cubic calcium titanate by DFT-PBEsol => E_form -3.18 eV/atom [experimental value: CaTiO3 (Pnma): formation enthalpy = -1660.6 kJ/mol (298 K)]
rhombohedral ordered InTe0.5S0.5 (space group R-3m) by MS2 => density of states N(E) averaged over approximately E_F ± 0.2 eV 0.478 states/eV per atom, average electron speed at the Fermi level 7.347 10⁵ m/s
orthorhombic CaHfO3 (space group Pnma) by DFT-PBE => hole conductivity effective mass (directional harmonic mean) 0.879 mₑ
zinc-blende Si0.5Sn0.5 by DFT-PBE => E − E(C222) -161.3 meV per atom
MoReS4 (space group P-6m2) by PBE+D3(BJ) => cell length a 3.137 Å, c-axis length 11.94 Å, calculated density 6.697 g cm⁻³, average nearest-neighbor distance ⟨d_NN⟩ 2.398 Å
monoclinic ordered Hf0.5Zr0.25Ti0.25O2 (space group P2), +1.6% strain along [001], no Poisson relaxation by DFT-PBE => strain energy 1.984 meV per atom, uniaxial stress (tension positive) 3.300 GPa
Hf2ZrS6, ultrathin sheet by WC (remark: doubtful) => electron band mass 0.43 mₑ
trigonal ordered Hg0.5Zn0.5S (space group P3m1), +2% (11-20) biaxial strain by DFT (LDA) => strain energy 5.826 meV per atom, average in-plane normal stress (+ tensile, − compressive) 2.272 GPa
rhombohedral ordered PdSn0.75Si0.25 (space group R3) by DFT-PBE => calculated density 9.135 g cm⁻³, average nearest-neighbor distance ⟨d_NN⟩ 2.571 Å, cell length a 7.685 Å, c-axis length 8.636 Å, ⟨d⟩ from the Sn site to its 13 NNs 3.064 Å
monoclinic ordered Ga0.8Al0.2N (space group Cm) by DFT-PBE => mean atomic volume 11.5 Å³ per atom
monoclinic ZrWGe2Si2 (space group C2) by DFT-PBEsol => mean atomic volume 15.5 Å³ per atom
Ge3Si (space group P3m1), -0.75% biaxial strain in the (0001) plane by rSCAN => calculated E_g^dir 0.578 eV
BaSrZr2O6 (space group Amm2) by DFT-r2SCAN => cell length a 8.355 Å, b-axis length 5.909 Å, c-axis length 5.910 Å, calculated density 5.730 g cm⁻³, average nearest-neighbor distance ⟨d_NN⟩ 2.243 Å, minimum pair distance r_min around Zr sites 2.062 Å
rhombohedral Si2O3H2 (space group R-3), uniaxially strained by -1.2% along [0001] by r2SCAN+D3(BJ) => cell length a 8.896 Å, c-axis length 14.59 Å, calculated density 2.116 g cm⁻³, average nearest-neighbor distance ⟨d_NN⟩ 1.526 Å, shortest Si–X distance (X in the first shell) 1.451 Å, longest Si bond length in the first coordination shell 1.624 Å [experimental value: unstrained Si2O3H2 (R-3): density = 1.88 g/cm³ (293 K); unstrained Si2O3H2 (R-3): a = 9.131, c = 15.357 Å (diffraction)]
rhombohedral GaAlO3 (space group R32), R32 chemical order, 12% hetero-pairs by DFT-PBEsol => calculated density 5.253 g cm⁻³, average nearest-neighbor distance ⟨d_NN⟩ 1.887 Å, cell length a 4.888 Å, c-axis length 26.53 Å
SiO2 (space group P6422), -1.5% uniaxial strain along [1-100] by DFT-PBEsol => average transverse strain 0.485 %